Within r²SCAN+rVV10, Sn2O3 in R-3, #148 is found to have a unit-cell parameter a of 5.314 Å, a length of lattice vector c of 20.60 Å, a density ρ of 5.644 g/cm3, an average nearest-neighbour interatomic distance of 2.079 Å, a minimum first-shell distance around Sn of 2.063 Å and a longest Sn bond length in the first coordination shell of 2.143 Å.
Within BEEF-vdW, FePd in Fddd is found to have a N(E) within ~0.4 eV of E_F of 1.056 states/eV per atom, a near-E_F spin polarization of -74.46 % and a maximum local spin moment of 3.001 Bohr magnetons. Measurements on FePd (P4/mmm) find an ordered moment of 2.9 μB (for Fe, neutron diffraction).
Within HSE06+D3(BJ), HfPtSSe3 in P3m1 (at 6 GPa) is found to have a N(E) within ~0.2 eV of E_F of 0.065 states/eV per atom.
GaAl2PBi2 in P3m1, #156 was studied in r²SCAN, where its E_f equals -0.07 eV per atom.
K4Pt2SeS3 in C2, #5 was studied in GGA-PBEsol, where its E_f equals -0.95 eV per atom.
Within HSE, Mg3ZnO4 in P4/nmm (-2.25% biaxial strain in the (001) plane, other dimensions held) is found to have a calculated direct gap E_g,dir of 5.703 eV.
Within HSE, Cs3Rb5Se4 in Pm, #6 (in the unit cell of Cs3Rb5Te4) is found to have a calculated direct gap E_g,dir of 2.215 eV.
TiAsPS6 in R3, #146 was studied in r²SCAN+D3(BJ)-ATM, where its hole effective mass m_h* harmonically averaged over directions equals 1.328 m_e and its mixing energy relative to TiP2S6 and TiAs2S6 in the R3 structure equals 4.486 meV atom⁻¹.
Ni3In2Se2 in R-3m, #166 was studied in r²SCAN, where its unit-cell parameter a equals 5.417 Å, its length of lattice vector c equals 14.16 Å, its density ρ equals 7.801 g/cm3, its average nearest-neighbour interatomic distance equals 2.411 Å, its minimum first-shell distance around Ni equals 2.267 Å and its longest Ni bond length in the first coordination shell equals 2.267 Å. Experimentally, it has a = 5.43, c = 14.24 Å (295 K, powder XRD).
InSCl in P21/m was studied in HSE06+D3, where its avg. NN distance at the In site (4 neighbors) equals 2.465 Å.
Within rVV10, HfSnPtSeS5 in P1 is found to have a volume per atom of 23.1 Å³ per atom.
MgGeBi2 in I-42d, #122 was studied in PET-OMat-S (machine-learned potential) (remark: without LO-TO splitting), where its highest phonon wavenumber at q = 0 (without LO–TO splitting) equals 218 cm-1.
Within HISS, AgMg2AlO4 in I-42m, #121 is found to have a volume per atom of 12.1 Å³ per atom.
monoclinic ZnMoO4 (ε_[001] = -1.5%, uniaxial) was studied in GGA-PBEsol, where its volume per atom equals 10.8 Å³ per atom. Measurements on unstrained ZnMoO4 (P-1) find a volume of 14.27 Å³/atom (diffraction).
Within r²SCAN, LaYCu2O6 in R32 is found to have a density ρ of 6.758 g/cm3, an average nearest-neighbour interatomic distance of 2.023 Å, a unit-cell parameter a of 5.455 Å, a length of lattice vector c of 12.90 Å, an avg. distance from La to its 9 NNs of 2.608 Å and an avg. distance from Y to its 9 NNs of 2.544 Å.
Within r²SCAN, CV2 in P-3m1, #164 (+3% [0001] uniaxial strain, lateral dimensions fixed) (remark: without LO-TO splitting) is found to have a highest phonon wavenumber at q = 0 (without LO–TO splitting) of 669 cm-1.
BaAl2S4 in I422, #97 was studied in SG4, where its E_f equals -1.42 eV per atom.
Within DD-PBE0, InSe in C2/m, #12 is found to have a calculated band-gap energy of 1.40 eV. As measured, InSe (layered bulk crystal, polytype not specified, R3m) has a band gap of 1.35 eV (optical transmission).
Within HSE, Al2PSb in R3m, #160 is found to have a volume per atom of 24.7 Å³ per atom.
PdAu2Zn2 in R-3m, #166 (-1% biaxial strain parallel to (0001)) was studied in MACE-MPA-0 (machine-learned potential), where its min. optical phonon freq. at Γ (imag. as negative) equals 84.25 cm-1.
Rb2AuCl in Cmcm (+2.4% uniaxial strain along [010], other dimensions held) was studied in PET-OMAD-S (machine-learned potential) (remark: without LO-TO splitting), where its highest phonon wavenumber at q = 0 (without LO–TO splitting) equals 129 cm-1.
Within GGA-PBEsol, InAl3N3Sb in Pm, #6 is found to have a min. optical phonon freq. at Γ (imag. as negative) of 57.72 cm-1.
Within PET-OMAD-S (machine-learned potential), La2Pd2GeAs in P-6m2 (at 1 GPa) is found to have a volume per atom of 21.7 Å³ per atom.
GeSe in Pmmn was studied in HSE, where its calculated band-gap energy equals 0.56 eV. In experiments on GeSe (Pnma), the band gap is 1.2 eV (optical).